Calculated properties

compound, space group, case, functional, remark, result, expt.
Hf3P, Cmcm, "neutral H_{i}, periodic cell with 24 atoms", DFT (r2SCAN), -, largest atomic shift in the host crystal 0.037 Å, -
Ni2As, Fm-3m, "Ga_{As}, doped with 12.5% gallium", HISS, -, N(E) within ~0.4 eV of EF 0.559 states/eV per atom, -
geikielite (MgTiO3), R-3, -, DFT (r2SCAN), -, compression modulus 182 GPa, "bulk modulus 161 GPa (single crystal, high-pressure single-crystal X-ray diffraction)"
TaRu3, Pm-3m, -, DFT (PBEsol), -, N(E) within ~0.4 eV of EF 1.099 states/eV per atom, -
YPdSn, P31m, "neutral Sn_{Pd} (next to 3 Sn and 6 Y), periodic cell with 27 atoms", DFT (PBEsol), -, N(E) within ~0.4 eV of EF 0.416 states/eV per atom, -
AuAg5Zn6, Cmmm, "(010) surface, 19.7 Å film", DFT (LDA), -, E_vac − EF 4.65 eV, -
ordered Zr2Al0.25In0.75, Imm2, -, DFT (PBEsol), -, compression modulus 109 GPa, -
Fe3C, P6322, -, MS-B86bl, -, N(E) within ~0.4 eV of EF 0.680 states/eV per atom; spin polarization ratio near the Fermi energy -36.81 %; highest spin magnetic moment among all atomic sites 2.241 Bohr magnetons, -
ordered Fe8In0.5Ga0.5, C2/m, -, PET-OMat-S (machine-learned potential), -, volume per atom 12.1 Å^3/atom, -
Ba5ZnIn2, -, "thin (010)-oriented layer, around 7 Å in thickness, indices relative to the ordered structure's axes, outermost Ba exchanged for Ca", hybrid DFT (HSE06), -, E_vac − EF 2.78 eV, -
Sc3AuO6, P-1, "(100) surface, film 6.4 angstroms in thickness", MS-B86bl, -, electron affinity χ 3.10 eV, -
CuSiO3, Pmma, -, r2SCAN+D3(BJ), not the ground state, net magnetization 0.20 μB/atom, -
Ir5Co4, I4/mmm, "(100) surface, film 7.8 angstroms in thickness", SOGGA, not the ground state, net magnetization 0.83 μB/atom, -
SrPtGa, P63/mmc, -, HISS, -, N(E) within ~0.4 eV of EF 0.475 states/eV per atom, -
Ba2LaCo2TaO8, P4/mmm, -, hybrid DFT (HSE06), -, N(E) within ~0.4 eV of EF 0.009 states/eV per atom; highest spin magnetic moment among all atomic sites 2.619 Bohr magnetons, -
rock-salt cadmium oxide, -, "(001) surface, film 16.5 angstroms in thickness", SOGGA, -, N(E) within ~0.2 eV of EF 0.220 states/eV per atom, -
clinopyroxene MgGeO3, C2/c, "Sc substituting for Mg (site 2 of 2), 1 in 8", optB88-vdW, doubtful: it includes the strain energy of another functional's geometry, substitution energy -0.99 eV, -
V2O5, P21/c, "sheet, 2 layers", r2SCAN+D3(BJ), -, electron affinity χ 6.32 eV, V2O5 (Pmmn): electron affinity 6.46 eV
La2Ni4P3, I-4m2, "(100) surface, film 7.9 angstroms in thickness", hybrid DFT (HSE06), -, E_vac − EF 3.79 eV, -
Co2AgAl4, R3m, "Fe substituting for Co (3-fold site), 1 in 8", PET-OMat-S (machine-learned potential), -, substitution energy 0.06 eV, -
Ir14PtAl3, Cmmm, middle pair, SG4, -, N(E) within ~0.4 eV of EF 0.869 states/eV per atom, -
PtPdNi3, C2/m, "Co substituting for Pd, 1 in 6", DFT (PBEsol), -, N(E) within ~0.4 eV of EF 1.453 states/eV per atom; spin polarization ratio near the Fermi energy -54.76 %; total magnetic moment per cell 17.95 Bohr magnetons; highest spin magnetic moment among all atomic sites 1.983 Bohr magnetons, -
MgB, R-3m, -, DFT (r2SCAN), -, lattice constant a 3.122 Å; unit cell dimension c 17.94 Å, -
Ba4Ca5, I4/mmm, -, vdW-DF3-opt1, -, N(E) within ~0.4 eV of EF 1.610 states/eV per atom, -
RhAuCuZn, F-43m, "neutral V_{Zn}, periodic cell with 32 atoms", DFT (PBEsol), -, N(E) within ~0.4 eV of EF 0.483 states/eV per atom, -
Pt4NiAu, P4/mmm, "(110) surface, 7.8 Å film", DFT (PBEsol), -, E_vac − EF 5.59 eV, -
Y7Pd2S2, Imm2, "(010) surface, film 22.3 angstroms in thickness", r2SCAN+SOC, doubtful: it includes the strain energy of another functional's geometry, surface energy per unit area 1.44 J m⁻², -
HfIr4Al3, P4/mmm, -, rev-vdW-DF2, -, N(E) within ~0.4 eV of EF 0.274 states/eV per atom, -
AgCd2AlO4, I-42m, "(100) surface, film 12.6 angstroms in thickness", SG4, -, electron affinity χ 6.17 eV, -
TiSn3S2Se6, Cm, "nanosheet, thickness of 2 layers", DFT (LDA), -, E_vac − EF 6.11 eV, -
Ni3AuZn2, P4/mmm, "(110) surface, film 5.9 angstroms in thickness", optPBE-vdW, doubtful: it includes the strain energy of another functional's geometry, surface energy per unit area 1.45 J m⁻², -
α-gallium oxide, -, -, HISS, -, calculated largest spacing between adjacent energy levels near the Fermi level 5.811 eV; calculated E_LUMO − E_HOMO 5.811 eV, "band gap 5.1 eV (α, corundum)"